According to HSE12s, CuPdP [No. 216] (remark: without LO-TO splitting) has a highest optical phonon frequency at Γ of 270 cm-1. At the r²SCAN level, Hf$_3$Zn$_2$In [No. 123] shows a basal-plane ρ$_e$-ph at 300 K of 30.44 micro-ohm cm, a c-axis ρ$_e$-ph at 300 K of 59.06 micro-ohm cm, a total EPC strength λ of 0.505 and an electronic MFP λ$_e$ (T = 300 K) of 4.292 nm. At the r²SCAN level, In$_2$NP [No. 156] shows an a-axis length of 3.852 Å, a c-axis lattice parameter of 12.64 Å, a calculated density of 5.613 g cm⁻³, an average nearest-neighbour interatomic distance of 2.293 Å, a shortest N nearest-neighbour distance of 2.155 Å and a longest center-to-vertex distance in the N coordination polyhedron of 2.291 Å. According to PBEsol+D3(BJ), CsAgSeF6 [P312] (remark: doubtful) has a conduction-band effective mass of 1.51 mₑ. At the BEEF-vdW level, GaS [No. 166] (+0.75% shear, axes [11$\bar{2}$0] and [0001]) (remark: without LO-TO splitting) shows a highest optical phonon frequency at Γ of 348 cm-1. When GaS (3R rhombohedral R-3m) is measured, the highest zone-centre phonon is 362 cm⁻¹ (film, Raman). At the GGA-PBEsol level, α-MgSO$_4$ shows an isotropic shear modulus μ (Hill approximation) of 50.61 GPa, a polycrystalline Young's modulus (Hill) of 122.7 GPa, a polycrystalline Poisson's ratio ν (Hill average) of 0.213, a longitudinal sound speed in the polycrystalline material of 6.812 km/s and a transverse acoustic velocity v$_T$ in polycrystalline form of 4.115 km/s. At the LDA level, ZrIrCoAl [No. 216] shows a mean atomic volume of 14.3 Å3/atom. According to DD-r2SCANH, MnGa$_2$S$_4$ [No. 82] ((001) biaxial strain, ε$_∥$ = +3%, ε$_⊥$ = 0) has a calculated E$_g$ of 3.52 eV. In experiments on unstrained MnGa2S4 (I-4), the band gap is 3.47 eV (single crystal, in the basal plane, spectroscopic ellipsometry). At the PET-OMat-S (machine-learned potential) level, WMo7 [I4/mmm] shows an isotropic shear modulus μ (Hill approximation) of 115.6 GPa, a polycrystalline Young's modulus (Hill) of 300.9 GPa, an elastic stiffness constant C$_{11}$ of 401.2 GPa, an elastic stiffness constant C$_{12}$ of 201.0 GPa, an elastic stiffness constant C$_{13}$ of 157.2 GPa and an elastic stiffness constant C$_{33}$ of 445.5 GPa. According to HISS+SOC, TaRuIrAl [No. 47] has a N(E) within ~0.2 eV of E$_F$ of 0.327 states/eV per atom and a mean magnitude of the group velocity on the Fermi surface of 6.192 10⁵ m/s. According to r2SCAN+D3(BJ)-ATM, BaZnBO3F [P-6] (+3% biaxial strain in the (11-20) plane) (remark: without LO-TO splitting) has a highest optical phonon frequency at Γ of 1244 cm-1. According to r²SCAN, MgSn$_4$Se$_5$ [No. 166] (biaxially strained by +0.5% in the (0001) plane) has a mean atomic volume of 26.2 Å3/atom. According to GGA-PBEsol, CaAg2Sn [P4/mmm] has a calculated E$_g$ of 0.00 eV. At the r2SCAN+SOC level, Ga$_7$NP$_3$As$_3$ [No. 160] shows a calculated E$_g$ of 0.00 eV. At the HSE06+BSE level, BN [No. 216] shows an index of refraction at 589 nm (excitons included) of 2.252. In experiments on BN (F-43m), the refractive index is 2.1 (zincblende, 300 K). According to r²SCAN, Ra$_2$LaAsO$_6$ [No. 225] has an isotropic shear modulus μ (Hill approximation) of 68.34 GPa, a polycrystalline Young's modulus (Hill) of 175.7 GPa, a polycrystalline Poisson's ratio ν (Hill average) of 0.285, a longitudinal sound speed in the polycrystalline material of 5.251 km/s and a transverse acoustic velocity v$_T$ in polycrystalline form of 2.879 km/s.